Calculated properties

Sb₂S₂Se (Pnnm, no. 58) by PET-OMAD-S+D3(BJ) (machine-learned potential) => mean atomic volume 25 A^3/atom
TiNi6Pb (P4/mmm) by BLYP => mean atomic volume 14 A^3/atom
TaTiW₂ (Pm-3m, no. 221) by DFT (PBEsol) => mean atomic volume 16 A^3/atom
ScNiGa (P-62m, no. 189) by DFT (PBEsol) => mean atomic volume 15 A^3/atom
PbSb (R3m, no. 160) by optB88-vdW => mean atomic volume 37 A^3/atom
columbite-type SnO₂, uniaxially strained by -1.2% along [001] by SevenNet-l3i5 (machine-learned potential) => mean atomic volume 12 A^3/atom; vs lab value: unstrained SnO2 (P42/mnm): volume 11.91 Å³/atom (diffraction)
TiCr₂Pt₉ (P4/mmm, no. 123) by DFT (r2SCAN) => mean atomic volume 15 A^3/atom
Ta3ZnN (Cmcm), at 6 GPa by SevenNet-l3i5 (machine-learned potential) => mean atomic volume 14 A^3/atom
AgCo (P4/mmm, no. 123) by DFT (PBEsol) => mean atomic volume 14 A^3/atom
BaCoSe2O8 (R-3), spins parallel by DFT (r2SCAN) => mean atomic volume 14 A^3/atom
K₂CaTiSe₄ (P2/m, no. 10) by DFT (r2SCAN) => mean atomic volume 27 A^3/atom
Y₆IrO₁₂ (R-3, no. 148), uniaxially strained by +1.5% along [0001] by DFT (PBEsol) => mean atomic volume 13 A^3/atom
HfTiVTa₂C₅ (Pm, no. 6), +2.4% equibiaxial strain in (001) by hybrid DFT (HSE06) => mean atomic volume 11 A^3/atom
CsMgZn₃As₃ (Pmm2, no. 25) by DFT (PBEsol) => mean atomic volume 23 A^3/atom
LaLiF₄ (P4/mmm, no. 123) by PBEsol+U+D3(BJ) => mean atomic volume 14 A^3/atom
Ag₂AlGaS₂Te₂ (C2, no. 5) by DFT (r2SCAN) => mean atomic volume 26 A^3/atom